rev-vdW-DF2 gives rutile tungsten dioxide an atomic volume of 11.0 A^3/atom. Measurements on WO2 (P21/c) find a volume of 11.09 Å³/atom (diffraction).

PBEsol predicts that SnHfSr2O6 in P4/m (at a pressure of 8 GPa) has an atomic volume of 12.8 A^3/atom.

PBE+U gives Sn2Co3O8 in P21/c an atomic volume of 12.5 A^3/atom.

PBEsol gives SnCaO2 in R3m an atomic volume of 16.7 A^3/atom.

LAK predicts that InAgSeS in I212121 has an atomic volume of 27.8 A^3/atom.

PBE predicts that ilmenite-type magnesium metastannate in R-3 has an atomic volume of 11.7 A^3/atom.

LDA predicts that SnPbGe2 in Pmm2 has an atomic volume of 23.6 A^3/atom.

rev-vdW-DF2 predicts that Ge2SbAsS5 in P3m1 has an atomic volume of 21.2 A^3/atom.

PET-OMAD-S (machine-learned potential) gives LaPd2As2 in I4/mmm (+2% biaxial strain in the (001) plane) an atomic volume of 19.5 A^3/atom.

SevenNet-l3i5 (machine-learned potential) predicts that AgCu5Sb2 in Amm2 has an atomic volume of 16.1 A^3/atom.

rev-vdW-DF2 predicts that AgNO2 in Imm2 (+2.4% uniaxial strain along [100]) has an atomic volume of 13.6 A^3/atom. In the lab, unstrained AgNO2 (Imm2) shows a volume of 14.10 Å³/atom (diffraction).

PBE predicts that sulphur in Pm-3m (+1.5% uniaxial strain parallel to [111]) (remark: doubtful: the k-mesh, or the interpolation on it, may be too coarse) has an atomic volume of 17.1 A^3/atom. Experiment gives unstrained S (Fddd) a volume of 25.76 Å³/atom (298 K, diffraction).

GFN1-xTB (tight binding) gives ZrMoS5 in I4mm (at 2 GPa) an atomic volume of 32.4 A^3/atom.

PBEsol gives Co6MoTa in P-6m2 ((0001) biaxial strain, ε = -2.25%) an atomic volume of 10.9 A^3/atom.

optB88-vdW predicts that Au2KRb in Fm-3m (at a pressure of 4 GPa) has an atomic volume of 27.2 A^3/atom.

PBEsol predicts that Co6WNb in P-6m2 ((0001) biaxial strain, ε = -2.4%) has an atomic volume of 10.9 A^3/atom.

PET-OMAD-S (machine-learned potential) gives CdY2S4 thiospinel ((001) biaxial strain, ε = +0.5%) an atomic volume of 24.7 A^3/atom.

PBEsol gives Al5As4Sb in I-4m2 ((001) biaxial strain, ε = -0.5%) an atomic volume of 24.0 A^3/atom.

SevenNet-l3i5 (machine-learned potential) gives Fe3MoLi4P4 in Amm2 ((100) biaxial strain, ε = -1%) an atomic volume of 14.0 A^3/atom.

PBEsol gives SnTlF3 in Pm-3m (at a pressure of 1.5 GPa) an atomic volume of 19.3 A^3/atom.

PBEsol predicts that Ti2NbSi2Ge in P2/m ((001) biaxial strain, ε = +3%) has an atomic volume of 15.7 A^3/atom.

PBEsol predicts that PbGa2CaO6 in R-3 (at a pressure of 3 GPa) has an atomic volume of 13.2 A^3/atom.

GFN1-xTB (tight binding) gives Ga2InN3 in Cm an atomic volume of 14.2 A^3/atom.

r2SCAN predicts that BaO2 in Pnma (at 4.5 GPa) has an atomic volume of 15.7 A^3/atom. Experimentally, BaO2 (I4/mmm) at ambient pressure has a volume of 16.52 Å³/atom (diffraction).